PBEsol predicts that Pd₂AuMg [P4/mmm, no. 123] has an atomic volume of 15.5 Å³/atom.
PBEsol predicts that Zr₃As₄ [I4̄3d, no. 220] has an atomic volume of 18.8 Å³/atom.
r2SCAN gives Al₅Rh₂Ru₃ [P2/m, no. 10] an atomic volume of 13.2 Å³/atom.
PET-OMat-S (machine-learned potential) gives Ca4InGa5Si2 [Imm2] an atomic volume of 23.6 Å³/atom.
r2SCAN gives Lu₂C₃N₆ [R3̄c, no. 167] an atomic volume of 15.2 Å³/atom. In the lab, it shows a volume of 15.13 Å³/atom (293 K, diffraction).
AM05 predicts that Cd₅PbS₆ [R3, no. 146] has an atomic volume of 26.4 Å³/atom.
rev-vdW-DF2 predicts that Al₂CuLiSe₄ [I4̄, no. 82] has an atomic volume of 22.6 Å³/atom.
r2SCAN predicts that Cd₂Ge₂AsP₃ [C2, no. 5] has an atomic volume of 23.1 Å³/atom.